Simulation summary

[HLE17] monoclinic Ag2MoI4O14 (C2/c), on the r2SCAN structure: calculated minimum direct energy gap = 2.16 eV
[evGW0] Tl2TeBr6 (P4/mnc), on the r2SCAN+rVV10 structure: calculated minimum direct energy gap = 3.61 eV [lab value: optical gap 2.06 eV (optical)]
[rev-vdW-DF2] alpha-tellurium(IV) oxide (P41212): calculated minimum direct energy gap = 2.97 eV [lab value: smallest direct gap 3.79 eV (alpha-TeO2 (paratellurite), powder, diffuse reflectance spectroscopy)]
[r2SCAN, corrected for spin-orbit coupling] tetragonal perovskite lead titanium oxide: calculated minimum direct energy gap = 3.11 eV
[r2SCAN-L] orthorhombic Ag8GeS6: calculated minimum direct energy gap = 0.78 eV [lab value: band gap 1.39 eV (single crystal, photocurrent quantum yield spectra)]
[optB86b-vdW] monoclinic Pb2NbO2(SeO3)2Cl (P21): calculated minimum direct energy gap = 2.50 eV
[PBE0] spinel zinc gallium oxide, on the r2SCAN structure: calculated minimum direct energy gap = 5.32 eV
[HSE06+D3] Pr2Te4O11 (C2/c) (remark: 4f levels left out): calculated minimum direct energy gap = 4.80 eV
[BLYP] monoclinic Na2CdGe2S6 (Cc) (remark: it relaxed far from the starting structure): calculated minimum direct energy gap = 1.88 eV
[DFT-HSE06] Co3Al2Si3O12 garnet: calculated minimum direct energy gap = 5.04 eV
[DD-RSH-CAM with spin-orbit coupling] tetragonal Na3MoO4Cl (P4/nmm), on the r2SCAN structure: calculated minimum direct energy gap = 8.64 eV
[r2SCANh] calcite-type vanadium(III) borate (R-3c): calculated minimum direct energy gap = 1.96 eV
[G0W0@r2SCAN, plus r2SCAN's shift by spin-orbit coupling] orthorhombic thallium tantalum sulfide TlTaS3 (Pnma), on the r2SCAN structure: calculated minimum direct energy gap = 1.33 eV [lab value: band gap 0.78 eV (chain structure of edge-sharing double octahedra, powder, optical measurement)]
[HSE06+D3] orthorhombic La3CuO2S3 (Pnma): calculated minimum direct energy gap = 1.80 eV
[r2SCANh] cubic cobalt triphosphide (Im-3): calculated minimum direct energy gap = 0.51 eV
[HSE06+D3] hexagonal lanthanum(III) bromide (P63/m): calculated minimum direct energy gap = 4.64 eV [lab value: band gap 5.9 eV]
[G0W0@r2SCAN] tetragonal Li2PbGeS4 (I-42m), on the r2SCAN structure: calculated minimum direct energy gap = 3.58 eV
[B3LYP] diamond-cubic germanium (Fd-3m), on the r2SCAN structure: calculated minimum direct energy gap = 0.77 eV
[r2SCAN-L] orthorhombic Sm4GaSbS9 (Aea2) (remark: 4f levels left out): calculated minimum direct energy gap = 2.43 eV [lab value: band gap 2.23 eV (orthorhombic)]
[r2SCAN0] monoclinic Rb3Nb2AsSe11 (Cc), on the r2SCAN+rVV10 structure: calculated minimum direct energy gap = 2.85 eV
[r2SCANh] carobbiite (potassium fluoride), on the r2SCAN structure: calculated minimum direct energy gap = 7.90 eV [lab value: band gap 10.8 eV (rock salt, mostly low-temperature values)]
[G0W0@r2SCAN, plus r2SCAN's shift by spin-orbit coupling] calomel (dimercury dichloride), on the r2SCAN+rVV10 structure: calculated minimum direct energy gap = 4.57 eV
[PBE0] monoclinic Hg3Se2Br2 (C2/m): calculated minimum direct energy gap = 3.35 eV [lab value: band gap 2.22 eV (direct)]
[PBE0] monoclinic dithallium tritelluride (Cc): calculated minimum direct energy gap = 1.86 eV [lab value: Tl2Te3 (C2/c): band gap 0.7 eV]
[DD-RSH-CAM with spin-orbit coupling] Li2WO3(TeO3) (P21/c), on the r2SCAN structure: calculated minimum direct energy gap = 6.10 eV
[B3LYP] monoclinic K3Ta2AsSe11 (Cc) (remark: it relaxed far from the starting structure): calculated minimum direct energy gap = 2.53 eV
[QSGW with the vertex] orthorhombic ZrGeTe4 (Cmc21), on the r2SCAN+rVV10 structure: calculated minimum direct energy gap = 0.91 eV
[B3LYP] antifluorite dipotassium selenide: calculated minimum direct energy gap = 3.37 eV
[HSEsol] Ag6Mo10O33 (P-1) (remark: it relaxed far from the starting structure): calculated minimum direct energy gap = 3.37 eV
[HISS] chalcopyrite cadmium silicon diphosphide, on the r2SCAN structure: calculated minimum direct energy gap = 2.27 eV [lab value: smallest direct gap 2.65 eV (298 K)]
[HSE06 with spin-orbit coupling] orthorhombic barium bismuth indium selenide Ba2BiInSe5 (Cmc21), on the r2SCAN+rVV10 structure: calculated minimum direct energy gap = 1.91 eV
[r2SCAN0] brunogeierite (iron(II) orthogermanate): calculated minimum direct energy gap = 3.34 eV [lab value: optical gap 2.3 eV (spinel, single crystal, approximate, optical absorption edge)]